Simulation summary

NbP2 [C2/m], under uniaxial strain of +3.6% in the [010] direction
functional: MS0
energy difference ΔE with respect to the unstrained lattice: 14.45 meV per atom
σ (uniaxial, tension positive): 7.860 GPa

BiSbSe2Te [Cm]
functional: DFT-LDA
remark: doubtful: the gap is so narrow that the bands may be inverted
conduction-band effective mass: 0.12 m₀

Rb2LiRhBr6 [P-3m1], +2% uniaxial strain along [11-20]
functional: HSE06 hybrid DFT
calculated minimum direct energy gap: 2.832 eV

AgIr3Sr2 [R-3m]
functional: r2SCAN meta-GGA
ΔHf: -0.2 eV/atom

Br6MgRbSb [P312]
functional: DFT (PBEsol)
calculated energy band gap: 3.0 eV

Cl6KPb2Tl [R3], under biaxial strain of +2% in the (10-10) plane
functional: HSE06 hybrid DFT
calculated minimum direct energy gap: 3.868 eV

Ca3NSb [P63/mmc]
functional: DFT-LDA
remark: without LO-TO splitting
highest phonon wavenumber at q = 0 (without LO–TO splitting): 620 1/cm

AsO4Sb [I41/a]
functional: SCAN+rVV10
conduction-band effective mass: 0.56 m₀

alpha-GeSe, under uniaxial strain of +0.5% in the [010] direction
functional: r2SCAN+rVV10
unit-cell edge length a: 11.01 Å
length of lattice vector b: 3.822 Å
cell length c: 4.515 Å
D_calc: 5.299 g cm⁻³
avg. NN distance rNN: 2.553 Å
minimum distance from Se to its nearest neighbors: 2.553 Å
experiment: GeSe (orthorhombic alpha-GeSe, Pnma): a = 10.833, b = 3.836, c = 4.395 Å (single crystal, 250.7 K, Pnma setting, single-crystal XRD, on the paper's own axes); unstrained GeSe (orthorhombic, Pnma): density = 5.52 g/cm³

CHf2N3Ti2 [Cmmm]
functional: GAM
atomic volume: 11 Å³/atom

Al5As4Sb [Imm2]
functional: r2SCAN meta-GGA
min. optical phonon freq. at Γ (imag. as negative): 67.87 1/cm

As4CdGa4Te [R3m]
functional: r2SCAN meta-GGA
remark: without LO-TO splitting
highest phonon wavenumber at q = 0 (without LO–TO splitting): 264 1/cm

Ba2BiSbO6 [R-3], +2% biaxial strain in the (0001) plane, other dimensions held
functional: HSE06 hybrid DFT
calculated energy band gap: 2.8 eV

GaAl2PAs2 [I-4m2], +1.2% biaxial strain in the (001) plane
functional: DFT (PBEsol)
strain perpendicular to the (001) plane: -1.214 %

Ca2SSe [P4/mmm]
functional: HSE06+BSE
n_BSE(589 nm): 2.474

Ge2NbSi2W [C2/m]
functional: DFT (PBEsol)
atomic volume: 15 Å³/atom

Be5Sc [P6/mmm]
functional: LDA+SOC
near-Fermi-level density of states (DOS, window half-width ≈ 0.2 eV): 0.288 states/eV per atom

HgMg3S3Se [R3m]
functional: DFT (PBEsol)
Debye temperature from elastic constants: 240.2 K

CaMnSi2O6 [R-3], -3% uniaxial strain along [11-20], other dimensions held
functional: DFT (PBEsol)
calculated energy band gap: 0.5 eV

Ag3LiSe4Ti [P-43m]
functional: r2SCAN meta-GGA
D_calc: 5.001 g cm⁻³
avg. NN distance rNN: 2.558 Å
unit-cell edge length a: 6.132 Å
mean Ti-site bond distance (CN = 4): 2.476 Å

Cd2Rb2S4Sr [C2/m], under biaxial strain of -2% in the (001) plane
functional: r2SCAN meta-GGA
static dielectric constant: 9

InN3ScY [P3m1], under biaxial strain of -0.75% in the (10-10) plane
functional: r2SCAN meta-GGA
remark: without LO-TO splitting
highest phonon wavenumber at q = 0 (without LO–TO splitting): 611 1/cm

wurtzite SZn [P63mc], under uniaxial strain of -1.6% in the [11-20] direction
functional: DD-RSH-CAM
calculated energy band gap: 4.0 eV
experiment: unstrained SZn (2H, P63mc): band gap = 3.91 eV (2 K, gap at Gamma)

AlCuPt2 [P4/mmm]
functional: DFT (PBEsol)
atomic volume: 14 Å³/atom